Calculated properties

At the PET-MAD-S 1.6 (machine-learned potential) level, a sheet of Ta3NbS8 (+3% biaxial strain in its plane) shows a lowest optical phonon at the zone centre (negative if imaginary) of 78.40 cm⁻¹. At the PET-OMAD-S (machine-learned potential) level, rhombohedral SnSi₁₃ in R3 (with the lattice vectors of GeSi₁₃) shows a shear modulus (Hill average) of 45.58 GPa, a Young's modulus (Hill average) of 117.8 GPa, an elastic constant C11 of 162.4 GPa, an elastic constant C12 of 64.66 GPa, an elastic constant C13 of 56.60 GPa and an elastic constant C33 of 171.6 GPa. According to DFT (PBE), TaSiC2 in R3m (-2.4% uniaxial strain along [1-100]) has a density of states within about 0.2 eV of the Fermi level of 0.403 states/eV per atom, a mean Fermi velocity of 3.531 10⁵ m/s, an energy relative to the unstrained cell of 7.951 meV/atom and a uniaxial stress, positive in tension of -8.068 GPa. Experiment gives Ba2YTaO6 (Fm-3m) a band gap of 4.6 eV (powder, diffuse reflectance). According to GW (G0W0@PBE), cubic double perovskite barium yttrium tantalate has a theoretical smallest direct gap of 4.894 eV. At the SevenNet-0 (machine-learned potential) level, trigonal SnZn₃O₄ in P3m1 shows an energy of formation of -1.32 eV/atom. At the DFT (PBEsol) level, tetragonal BaSrHf₂O₆ in P4/mmm (-0.8% strain applied along the [100] axis) shows a lattice constant c of 8.261 Å, a density of 8.060 g/cm³, a mean distance to the nearest neighbour of 2.220 Å, a shortest distance from Ba to its first shell of neighbours of 2.907 Å, a longest distance from Ba to its first shell of neighbours of 2.959 Å and a mean transverse strain of 0.150 %. At the DFT (PBEsol) level, Pb2TiSnO6 in P4/mmm shows a hole mass (harmonic mean over directions) of 0.469 m_e. According to MS2, rhombohedral HfSnO₄ in R-3m (under an applied pressure of 2.5 GPa) has a theoretical band gap of 2.67 eV. According to PBE+U, BaSr2V2O8 in R-3m has a lattice constant a of 5.756 Å and a lattice constant c of 20.61 Å. As measured, Mn0.5Cd0.5S (alloy) has an optical gap of 2.24 eV (powder, direct-gap plot, (αhν)^2, diffuse reflectance Tauc plot). At the DFT (PBEsol) level, trigonal CdMnS₂ in P-3m1 (remark: not the ground state) shows a theoretical band gap of 0.00 eV. According to DFT-LDA, WC-type niobium(III) nitride (-1.2% equibiaxial strain in (10-10)) has a density of states within about 0.2 eV of the Fermi level of 0.127 states/eV per atom, an energy relative to the unstrained cell of 7.960 meV/atom and a mean in-plane stress, positive in tension of -9.698 GPa. According to rigid-ion Morse (force field), cubic red copper oxide (Cu₂O) in Pn-3m (under biaxial strain of +2.4% in the (111) plane, other dimensions fixed) has an energy relative to the unstrained cell of 10.22 meV/atom and a mean in-plane stress, positive in tension of 4.946 GPa. When unstrained Mn3Si (D0_3, Fm-3m) is measured, the ordered moment is 0.19 μB (for Mn, 4.2 K, B/D sites). According to LAK, cubic trimanganese silicide (Mn₃Si) in Pm-3m (with the lattice vectors of Ni₃Si) has a density of states within about 0.2 eV of the Fermi level of 0.774 states/eV per atom, a spin polarisation near the Fermi level of -45.69 % and a largest spin moment on one atom of 2.348 μB. At the DFT (PBEsol) level, orthorhombic LaScO3 in Pnma (-1% biaxial strain in the (001) plane) shows a mean electron mass of 1.19 m_e. At the GLLB-SC level, rhombohedral SrAl₂TiO₆ in R32 (under an applied pressure of 6 GPa) shows a hole mass (harmonic mean over directions) of 1.490 m_e. According to GFN1-xTB (tight binding), rhombohedral ZrSSe in R3m (remark: doubtful: it relaxed to a cell whose proportions differ from the given one's by over 8%) has a volume of 22.3 Å³/atom. According to PET-OMAD-S (machine-learned potential), monoclinic AlIn₅As₆ in Cm (+2% strain applied along the [010] axis) has a volume of 27.5 Å³/atom. According to DFT (PBE), cubic Sr₂TiSnO₆ in Fm-3m has a bulk modulus of 155 GPa. According to PBE+D4, an atomically thin sheet of elemental phosphorus (P) has a theoretical smallest direct gap of 0.736 eV. According to MACE-MPA-0 (machine-learned potential), trigonal ordered Ge₀.₅Si₀.₅C in P3m1 (+1.2% equibiaxial strain in (11-20)) has a lowest optical phonon at the zone centre (negative if imaginary) of 191.7 cm⁻¹. At the DFT (PBE) level, rhombohedral ordered Sn₀.₅Ge₀.₂₅Si₀.₂₅ in R3m shows a volume of 29.1 Å³/atom. According to PBE+U, monoclinic Mn₆O₅F₇ in C2 has a largest spin moment on one atom of 4.170 μB. At the MACE-MPA-0 (machine-learned potential) level, tetragonal Ba₂HfO₄ in I4/mmm (under an applied pressure of 4 GPa) shows a volume of 16.6 Å³/atom. Experimentally, unstrained FeNi (tetrataenite, P4/mmm) has a density of 8.275 g/cm³ (calculated from cell). Experimentally, unstrained FeNi (tetrataenite, tetraauricupride type, P4/mmm) has a = 2.533, c = 3.582 Å (primitive tetragonal cell, Z=1). According to DFT (PBEsol), L10 FeNi (+2% equibiaxial strain in (001)) has a lattice constant a of 2.523 Å, a lattice constant c of 3.455 Å, a density of 8.649 g/cm³, a mean distance to the nearest neighbour of 2.483 Å, a shortest distance from Fe to its first shell of neighbours of 2.483 Å and a longest distance from Fe to its first shell of neighbours of 2.523 Å.